{"compound": "hexagonal Ta₄AlC₃", "space_group": "P6₃/mmc, #194", "method": "LDA", "remark": "without LO-TO splitting", "top zone-centre optical mode [1/cm]": 738, "observed": "highest zone-centre phonon 685 cm⁻¹ (α, highest Raman-active mode, E1g, Raman spectroscopy)"}
{"compound": "monoclinic Li₃NiCoMnO₆", "space_group": "C2, #5", "method": "PET-OMat, harmonic, on a structure that the potential relaxed and DFT didn't", "remark": "without LO-TO splitting", "top zone-centre optical mode [1/cm]": 567}
{"compound": "rock-salt NaCl", "space_group": "Fm3̄m, #225", "method": "PBE+D3", "remark": "without LO-TO splitting", "top zone-centre optical mode [1/cm]": 177, "observed": "NaCl (Fm-3m): highest zone-centre phonon 164 cm⁻¹ (film, far-infrared transmission)"}
{"compound": "rhombohedral barium orthovanadate", "space_group": "R3̄m, #166", "method": "optB88-vdW", "remark": "without LO-TO splitting", "top zone-centre optical mode [1/cm]": 846}
{"compound": "ZnAl2O4 spinel", "space_group": "Fd-3m", "method": "revTPSS", "remark": "without LO-TO splitting", "top zone-centre optical mode [1/cm]": 755, "observed": "highest zone-centre phonon 758 cm⁻¹ (single crystal, Raman)"}
{"compound": "galena (lead sulphide)", "method": "revTPSS", "remark": "without LO-TO splitting", "top zone-centre optical mode [1/cm]": 74, "observed": "highest zone-centre phonon 65 cm⁻¹ (at 300 K)"}
{"compound": "zero-dimensional perovskite Cs4PbBr6", "space_group": "R-3c", "method": "r2SCAN0", "remark": "without LO-TO splitting", "top zone-centre optical mode [1/cm]": 124, "observed": "Cs4PbBr6 (R-3c): highest zone-centre phonon 126 cm⁻¹ (film, Raman spectroscopy)"}
{"compound": "sphalerite (zinc(II) sulfide)", "method": "rVV10", "remark": "without LO-TO splitting", "top zone-centre optical mode [1/cm]": 259, "observed": "highest zone-centre phonon 277.5 cm⁻¹ (16 K, Raman scattering)"}